Ga2Cu (P4/mmm): theory against experiment

Lattice constant c: calculated: DFT-PBE 2.919 Å | expt.: 5.84 Å (tetragonal, cell with 3 atoms)
Volume: calculated: DFT-PBE 17.16 Å³/atom; DFT-r2SCAN 16.25 Å³/atom; PET-OMat-S (machine-learned potential) 17.05 Å³/atom; RPBE 17.83 Å³/atom | expt.: 15.59 Å³/atom (diffraction)
Lattice constant a: calculated: DFT-PBE 4.2 Å | expt.: 2.83 Å (θ, tetragonal)